Computed values

PBE0 run on wurtzite magnesium telluride in P6_3mc finished: calculated band gap = 3.81 eV [observed: band gap 3.49 eV (β, wurtzite, direct)]
revPBE run on HfZrNbSe6, sheet finished: calculated band gap = 0.00 eV
RPBE run on silica in Ima2, +2% biaxial strain in (001), no Poisson relaxation finished: calculated band gap = 5.59 eV [observed: unstrained SiO2 (quartz, P3121): band gap 9.0 eV (approximate)]
DFT-PBEsol run on Na3ScI6 in Fm-3m, at 1.5 GPa finished: calculated band gap = 2.00 eV
HSE06@PBE run on SnSi5C6 in Cm, -3% biaxial strain in the (001) plane, other dimensions held finished: calculated band gap = 2.14 eV
GW (G0W0@PBE) run on HfSnS2Se2 in P3m1 finished: calculated band gap = 1.30 eV
HSEsol run on tetragonal BaTiO3 in P4mm, +1.5% biaxial strain in the (100) plane finished: calculated band gap = 3.25 eV [observed: unstrained BaTiO3 (perovskite, P4mm): band gap 3.3 eV (approximate)]
PBE+D3(BJ) run on In3Cu5O4 in Cm, P = 7.5 GPa finished: calculated band gap = 0.00 eV
HSE06@PBE run on GeSiN2O in Cm, -1.5% biaxial strain in the (001) plane finished: calculated band gap = 5.36 eV
RPBE run on La2Co3Cu3 in Pmmm, under biaxial strain of -2.4% in the (001) plane finished: calculated band gap = 0.00 eV
DFT-PBE run on CuPt in Pm-3m finished: calculated band gap = 0.00 eV
DFT-HSE06 run on BST50 in Fm-3m finished: calculated band gap = 3.18 eV [observed: Ba0.5Sr0.5TiO3 (alloy, Pm-3m): optical gap 3.2 eV (film, spin-coated at 8000 rpm on Si, annealed at 850 C, Tauc plot from reflectance)]
GFN1-xTB (tight binding) run on ordered Ge0.6Si0.4 in R-3m, under biaxial strain of +2.4% in the (0001) plane finished: calculated band gap = 0.19 eV [observed: Ge0.6Si0.4 (alloy, amorphous): optical gap 1.53 eV (film, hydrogenated (about 10 at.% H), E04 gap (absorption 10^4 cm-1), photothermal deflection spectroscopy)]
PBE+D3 run on Sb2SSe2 in P3m1, P = 3 GPa finished: calculated band gap = 0.24 eV [observed: Sb2SSe2 (alloy, Pnma): band gap 1.25 eV (nanostructure, optical absorption)]
DFT-PBEsol run on Ca2FeMoBi4 in P-4m2, P = 1.5 GPa finished: calculated band gap = 0.00 eV
GW (G0W0@PBE) run on 4H-SiC in P63mc, -2% uniaxial strain along [0001] finished: calculated band gap = 3.05 eV [observed: unstrained SiC (4H, P63mc): band gap 3.2 eV (indirect)]
PBE+D3(BJ) run on Si2N2O in Cmc21 finished: calculated band gap = 5.16 eV
DFT (LDA) run on Ag2VNbO6 in Fm-3m finished: calculated band gap = 0.33 eV
DFT-PBE run on Y3Sc3AlN7 in R3m finished: calculated band gap = 0.15 eV
DFT-HSE06 run on NaCuSe in P4/nmm, +2% [110] uniaxial strain, lateral dimensions fixed finished: calculated band gap = 1.21 eV
PBE+D3(BJ) run on B4N3P in Pmm2 finished: calculated band gap = 0.43 eV
r²SCAN+rVV10 run on boron arsenide in P6_3/mmc (remark: doubtful: so small a gap may close between the k-points) finished: calculated band gap = 0.05 eV [observed: BAs (zincblende, F-43m): band gap 1.82 eV]
revPBE run on Ni4As3Bi in Pmm2 finished: calculated band gap = 0.00 eV
DFT (LDA) run on ScMg2TaO6 in Pmm2 finished: calculated band gap = 2.45 eV
GW (G0W0@PBE) run on cubic perovskite magnesium zirconate finished: calculated band gap = 1.55 eV
HSE03 run on CrAuO2 in R-3m, P = 10 GPa finished: calculated band gap = 1.74 eV
rev-vdW-DF2 run on Pt2Si3C3Sn2 in R3m finished: calculated band gap = 0.00 eV
B3LYP run on anatase titanium dioxide finished: calculated band gap = 3.80 eV [observed: band gap 3.14 eV (anatase, powder, single-beam photoacoustic spectroscopy)]
GW (G0W0@PBE) run on In2AlGaO6 in R3 finished: calculated band gap = 3.35 eV
LAK run on TaNbP2 in Imm2 finished: calculated band gap = 0.00 eV
HSE06@PBE run on Pb3HfZr2S9 in P3m1 finished: calculated band gap = 1.75 eV
rVV10 run on nevskite (BiSe) in P-3m1 finished: calculated band gap = 0.00 eV